Simulation summary

Formula, Space group, System, Method, Remark, Result, measured
CsYZnTe3, #63, -, DFT (r2SCAN), -, shear modulus 12 GPa; Young's modulus 31 GPa, -
Ac2Ru, Pnma, -, DFT (r2SCAN), -, volume 36 Å³/atom, -
LaIr, Cmcm, (010) surface, DFT (r2SCAN), -, surface energy 0.8 J/m2, -
cubic perovskite cesium cadmium fluoride, #221, -, DFT (r2SCAN), -, shear modulus 28 GPa; Young's modulus 75 GPa, "shear modulus = 28.04 GPa (perovskite (cubic), 298 K, Hill average from single-crystal constants, ultrasonic pulse)"
Hf3Te2, I4/mmm, -, rev-vdW-DF2, -, density 10.71 g/cm³; energy above competing phases -14 meV/atom; states at Fermi level 0.48 per eV per atom, -
ordered Sn0.25Ge0.5Si0.25, #122, -, r2SCAN+rVV10, -, theoretical band gap 0.7 eV, -
Ga3BN4, Cm, -, a search for surface states (r2SCAN), -, theoretical semilocal surface band gap 2.35 eV, -
ScPd2Sn2, #59, -, RPBE, −1.54 eV and −1.49 eV on other faces, adsorption energy of S by RPBE -2.06 eV, -
CrSi, P213, no spin, DFT (r2SCAN), -, density 5.62 g/cm³; cohesive energy 4.20 eV/atom; states at Fermi level 0.955 per eV per atom, CrSi (P213): density = 5.43 g/cm³ (pycnometry)
CaTa3NbO11, #182, -, "a hybrid's calculation of manganese's light (HSE06 ΔSCF on r2SCAN+U's structure, scaled to measurement)", -, energy of Mn²⁺'s emission 1.976 eV, -
tricadmium silicate, #129, -, G0W0 with spin-orbit coupling, -, theoretical band gap 2.9 eV, -
Cu16Zn7CrSn8Se24S8, #1, -, hybrid DFT (HSE06), -, theoretical band gap 0.8 eV, -
BaSrPrNbO6, P-1, -, r2SCAN+rVV10, -, energy of formation -3.3 eV/atom, -
tetragonal strontium nickel molybdate(100), -, -, "HSE06, as a correction to r2SCAN+U+rVV10", about 0.7 eV less on a face of like energy, ionisation energy by HSE06 6.92 eV; electron affinity by HSE06 at the most stable face 3.51 eV, -
Y2Te5O13, #2, -, a search for surface states (r2SCAN), -, theoretical semilocal surface band gap 3.51 eV, -
TaSe5, #63, -, r2SCAN+rVV10, -, exfoliation energy 17.6 meV/Å²; exfoliation energy without the dispersion term 3.72 meV/Å², -
PtGe64(02-21), #166, -, DFT (r2SCAN), -, surface energy 1.1 J/m2, -
Ba7HfTa8O16N8, Pmm2, (011) surface, DFT (r2SCAN), -, surface energy 1.2 J/m2, -
SmRhBi, Pnma, (210) surface, the study of adsorption in HSE06 (starting from r2SCAN's structures), -, adsorption energy of H by HSE06 -0.70 eV; adsorption energy of CO by HSE06 -1.96 eV; adsorption energy of H less that of CO by HSE06 1.26 eV, -
ThBe2(10-11), #191, -, r2SCAN+rVV10, -, surface energy 1.1 J/m2, -
Ta2Te2Se, #12, -, r2SCAN+rVV10, -, bulk modulus 46 GPa, -
3R-YCuO2, -, -, r2SCAN+rVV10, -, energy of formation -2.6 eV/atom, -
Ti4VO8, #1, -, r2SCAN+U+rVV10, -, largest atomic moment 1.85 μB; magnetisation 0.00 T; lead of parallel spins over the best other order -16 meV per magnetic atom, -
ilmenite-type ZnSnO3, R-3, -, r2SCAN+rVV10, -, energy of formation -1.8 eV/atom, -
BaMg2(PO4)2, P-3, -, DFT (r2SCAN), -, volume 15 Å³/atom, -
Ca4GeN4, P21/c, -, DFT (r2SCAN), -, energy of formation -1.0 eV/atom, -
In2TeS2, Cc, (100) surface, r2SCAN+rVV10, may be polar, surface energy 0.6 J/m2, -
HfTi2Al5(116), #139, -, DFT (r2SCAN), -, work function 4.2 eV, -
silver ditungstate, #2, -, "the study of doping limits (r2SCAN, against HSE06's band edges)", -, n-type doping limit below the conduction-band bottom 0.80 eV; p-type doping limit above the valence-band top 0.52 eV, -
Nb2MnFe3(21-30), #194, -, DFT (r2SCAN), -, surface energy 2.7 J/m2, -
Y2Ni2Ga(001), #71, -, DFT (r2SCAN), -, adsorption energy of whole N2 in r2SCAN -1.11 eV, -
Pd9GaSn2, #107, -, DFT (r2SCAN), -, net moment 0.0 μB/atom, -